First-principles data

[the Hubbard-I limit (on PBEsol, with multiplets scaled as the lanthanides' are)] tetragonal UIrPtAlSi (P4/nmm, No. 129): valence of the f ion in the Hubbard-I limit = 4, VB → f electron transfer energy in the Hubbard-I limit = 0.4 eV
[the Hubbard-I limit (on PBEsol, with multiplets scaled to measurement)] TmMg3 (P63/mmc): valence of the f ion in the Hubbard-I limit = 3, VB → f electron transfer energy in the Hubbard-I limit = 1.2 eV
[the Hubbard-I limit (on PBEsol, with multiplets scaled as the lanthanides' are)] monoclinic U2TaWN6 (C2/m, No. 12): valence of the f ion in the Hubbard-I limit = 4, VB → f electron transfer energy in the Hubbard-I limit = 1.7 eV
[the Hubbard-I limit (on PBEsol, with multiplets scaled to measurement)] orthorhombic YbAu (Pnma, No. 62): valence of the f ion in the Hubbard-I limit = 2
[the Hubbard-I limit (on PBEsol, with multiplets scaled to measurement)] Eu2InN (Cmcm): valence of the f ion in the Hubbard-I limit = 2
[the Hubbard-I limit (on PBEsol, with multiplets scaled to measurement)] Li10Sm2Zn3 (I4/mmm): valence of the f ion in the Hubbard-I limit = 3, VB → f electron transfer energy in the Hubbard-I limit = 0.7 eV
[the Hubbard-I limit (on PBEsol, with multiplets scaled to measurement)] YbNi2 (Fd-3m): valence of the f ion in the Hubbard-I limit = 3, VB → f electron transfer energy in the Hubbard-I limit = 0.7 eV
[the Hubbard-I limit (on PBEsol, with multiplets scaled as the lanthanides' are)] UHf2ZrN4 (R-3m): valence of the f ion in the Hubbard-I limit = 4, VB → f electron transfer energy in the Hubbard-I limit = 0.1 eV
[the Hubbard-I limit (on PBEsol, with multiplets scaled to measurement)] orthorhombic Eu2RhPd (Amm2, No. 38): valence of the f ion in the Hubbard-I limit = 3, VB → f electron transfer energy in the Hubbard-I limit = 0.1 eV
[the Hubbard-I limit (on PBEsol, with multiplets scaled to measurement)] Sm3Lu3MoTe2 (P-62m): valence of the f ion in the Hubbard-I limit = 3, VB → f electron transfer energy in the Hubbard-I limit = 0.6 eV
[the Hubbard-I limit (on PBEsol, with multiplets scaled to measurement)] monoclinic ordered SmMg2.5Cd0.5Ni (C2/m, No. 12): valence of the f ion in the Hubbard-I limit = 3, VB → f electron transfer energy in the Hubbard-I limit = 1.1 eV
[the Hubbard-I limit (on PBEsol, with multiplets scaled to measurement)] tetragonal La2YbSb4 (P-4m2, No. 115): valence of the f ion in the Hubbard-I limit = 2
[the Hubbard-I limit (on PBEsol, with multiplets scaled to measurement)] rhombohedral Ra3Pr4O9 (R3, No. 146): valence of the f ion in the Hubbard-I limit = 3, VB → f electron transfer energy in the Hubbard-I limit = 5.5 eV